Lattice constant c: calculated and measured

BaMn2As2 (I4/mmm). Experiment gives 13.473 Å (tetragonal ThCr2Si2-type, single crystal, 293 K, single-crystal x-ray diffraction), 13.468 Å (tetragonal ThCr2Si2-type, 300 K, neutron powder diffraction), 13.415 Å (tetragonal ThCr2Si2-type, 10 K, neutron powder diffraction) and 13.448 Å (ThCr2Si2-type tetragonal, powder X-ray diffraction). Calculations give 13.56 Å with PBE0, 13.49 Å with r2SCAN meta-GGA and 13.02 Å with DFT (PBEsol).

DyZnPO (R-3m). Experiment gives 30.324 Å. Calculations give 30.2 Å with DFT (PBEsol).

COS (R3m). Experiment gives 5.87 Å (F0_2, below 135 K). Calculations give 5.846 Å with r2SCAN+D3(BJ) and 5.883 Å with HSE06+D3.

CeAl4 (I4/mmm). Measurements give 10.1 Å (D1_3), 10.12 Å (D1_3 type, body-centred tetragonal, X-ray diffraction) and 10.03 Å (D1_3). Calculations give 11.31 Å with DFT (PBEsol).